Computed values

DFT-PBE gives the (100) surface of SbGa2P2As (Imm2) (7.8 Å film) an electron work function of 4.87 eV. DFT (LDA) predicts that a wurtzite BN(112̄0) slab (6.4 Å film) has an ionization potential (IP) of 6.71 eV. DFT (LDA) predicts that a free-standing 2D crystal of WSSe (No. 160) (3 layers) (remark: doubtful) has an electron affinity (EA) of 5.06 eV. revTPSS predicts that selenium incorporated on the antimony sublattice (site 2 of 4) in Al₂Ga₃AsSb₄ (No. 44) (25% Se) has a calculated occupied-unoccupied gap of 0.000 eV. PET-OMat-S (machine-learned potential) gives Ga₅AlAs₂Sb₄ (No. 21) a GH of 31.13 GPa, a Hill Young's modulus EH of 76.91 GPa, an ω_max(Γ) of the simulation cell of 314.8 cm-1, a mixing energy relative to Ga₃AsSb₂ and Al₃AsSb₂ in the I4̄m2 structure of 8.240 meV per atom, a Poisson's ratio (Voigt–Reuss–Hill average) of 0.235 and a Vickers hardness (empirical model) of 4.700 GPa. DFT-PBE gives an orthorhombic NiGe(100) slab (No. 62) (5.3 Å film) (remark: doubtful: it includes the strain energy of another functional's geometry) a surface energy σ of 1.48 J/m². HSE06@PBE gives a SnZnO₃(100) slab (No. 12) (19.0 Å film) a calculated lowest direct bandgap of 2.257 eV. In experiments on bulk SnZnO3 (R-3), the band gap is 3.7 eV (powder, optical absorption). PBE+D3(BJ) predicts that beta-AlGaO₃ (No. 12) has a calculated largest eigenvalue gap in the neighborhood of the Fermi level of 3.063 eV and a calculated occupied-unoccupied gap of 3.063 eV. Experiment gives AlGaO3 (alloy, R-3c) a band gap of 6.45 eV (film, XPS energy-loss onset). MACE-MPA-0 (machine-learned potential) predicts that aluminum incorporated on the nickel sublattice in Ni₂YSi₂ (No. 139) (1 in 10) has a substitution energy E_sub of 0.71 eV. rev-vdW-DF2 gives CdAu₃ (No. 221) (remark: doubtful) an electronic DOS in a window of about ±0.4 eV centered on the Fermi energy of 0.332 states/eV per atom. DFT-PBE predicts that a neutral Bi vacancy in cubic Li3Bi (Fm-3m) (32-atom cell) has an average outward movement of the atoms coordinating the defect site of -0.091 angstrom and a maximum displacement of a host atom from its unrelaxed position of 0.185 angstrom. DFT-PBE gives a free-standing 2D crystal of PbO (No. 31) (4 layers) an electron affinity (EA) of 2.69 eV. DFT (LDA) gives a ZnSrBaAs₂(112̄0) slab (No. 156) (6.6 Å film) an electron affinity (EA) of 2.64 eV. PET-OMat-S (machine-learned potential) predicts that CoPdNi (P3m1) has a GH of 81.46 GPa, a Hill Young's modulus EH of 212.7 GPa, an elastic modulus C11 of 315.2 GPa, an elastic modulus C12 of 132.5 GPa, an elastic modulus C13 of 102.9 GPa and an elastic modulus C33 of 333.8 GPa. DFT-r2SCAN predicts that the (11-20) surface of LiCl (P63mc) (13.7 Å film) has an ionization potential (IP) of 7.94 eV. DFT-PBEsol gives YB₆ (No. 221) (remark: doubtful) an electronic DOS in a window of about ±0.4 eV centered on the Fermi energy of 0.125 states/eV per atom.